Computed values

Q: What does HSE06 give for K2HfHF5 [Amm2] (at 4 GPa)?
A: The computed direct band gap is 6.947 eV and the median optical excitation energy is 14.54 eV.

Q: What does r2SCAN give for SrO2 [Pnma] (+1.5% biaxial strain in the (010) plane, other dimensions held)?
A: The computed direct band gap is 3.218 eV.

Q: What does evGW0@r2SCAN give for SrYAuS3 [Cmcm]?
A: The computed direct band gap is 2.759 eV.

Q: What does SCAN+rVV10 give for orthorhombic BaSi2 [Pnma]?
A: The computed direct band gap is 1.178 eV.
When BaSi2 (Pnma) is measured, the smallest direct gap is 1.39 eV (film, 500 nm, 295 K, direct absorption edge from photocurrent spectrum).

Task: estimate the HSE12 result for Mg2Ga2S2Se3 [P-3m1].
Answer: computed direct band gap 2.009 eV

Task: estimate the evGW0@r2SCAN result for ZnGa2S4 [Fd-3m].
Answer: computed direct band gap 2.784 eV

Q: What does PBEsol give for AgSeO2F [P2_1/m]?
A: The computed direct band gap is 1.942 eV.

Task: estimate the evGW0@r2SCAN result for LiIn5S4Se4 [P-42m] (-1% uniaxial strain along [110]).
Answer: computed direct band gap 2.371 eV